PBEsol predicts that V$_2$Nb$_2$CN$_3$ [Amm2] has a V/N of 10 Å³ per atom. HISS+SOC gives InGaAsSb [P4mm] (+1.5% biaxial strain in the (001) plane) a V/N of 26 Å³ per atom. PET-OMat-S (machine-learned potential) gives intermetallic YCuGa$_5$ [P4/mmm] a V/N of 18 Å³ per atom. HSE06 predicts that Ti$_2$MnB$_6$ (titanium manganese boride) [R$\bar{3}$m] has a V/N of 8 Å³ per atom. PET-MAD-S 1.6 (machine-learned potential) gives Zn3Cd2S2Te3 [Cm] a V/N of 27 Å³ per atom. PBEsol gives Ru$_2$N (ruthenium nitride) [Pnnm] a V/N of 11 Å³ per atom. HSE06 predicts that intermetallic Ta$_3$NiPt [Fmm2] has a V/N of 16 Å³ per atom. As measured, TiAu (Pm-3m) has a volume of 17.23 Å³/atom (diffraction). r2SCAN gives alpha-TiAu a V/N of 17 Å³ per atom. PBEsol predicts that ZrNi$_6$Si$_4$ (zirconium nickel silicide) [P$\bar{6}$m2] has a V/N of 12 Å³ per atom. r2SCAN gives Zn2SbTe [P-6m2] a V/N of 23 Å³ per atom. PBEsol gives Li$_2$BaSrSb$_2$ (lithium barium strontium antimonide) [P$\bar{3}$m1] a V/N of 29 Å³ per atom. MACE-MPA-0 (machine-learned potential) gives Ag$_2$CdSiSe$_2$Te$_2$ [C2] a V/N of 30 Å³ per atom. LDA gives Sb2STeSe [P2/m] a V/N of 27 Å³ per atom. HSE06 predicts that La$_3$YLu$_2$Se$_3$S$_3$ [Cm] has a V/N of 24 Å³ per atom. MACE-MPA-0 (machine-learned potential) predicts that BaNiZnF$_6$ (barium nickel zinc fluoride) [P312] has a V/N of 16 Å³ per atom. r2SCAN gives SiGe [Fmmm] (-1.5% biaxial strain parallel to (001)) a V/N of 22 Å³ per atom. r2SCAN+D3(BJ) gives Hf$_2$ZrSe$_2$Te$_4$ [P3m1] (+1.6% strain applied along the [11$\bar{2}$0] axis) a V/N of 29 Å³ per atom. HSE06 predicts that TaCuAg2Te4 [P-42m, no. 111] has a V/N of 32 Å³ per atom. Measurements on S (Fddd) at ambient pressure find a volume of 25.78 Å³/atom (diffraction). HSE06+D3 predicts that sulfur (S) [Cmme] (at p = 1.5 GPa) has a V/N of 23 Å³ per atom. HSE06 predicts that Li4CuNCl2 [Immm] has a V/N of 16 Å³ per atom. PBEsol predicts that Y$_6$InBiCO [F$\bar{4}$3m] has a V/N of 22 Å³ per atom. vdW-DF3-opt2 gives Ag$_2$AlBO$_4$ [I$\bar{4}$] a V/N of 11 Å³ per atom. PBEsol gives BaTl2 [Imma] a V/N of 33 Å³ per atom. HSE12s gives intermetallic MgHfPtZn [F$\bar{4}$3m] (-1.5% biaxial strain parallel to (001)) a V/N of 17 Å³ per atom.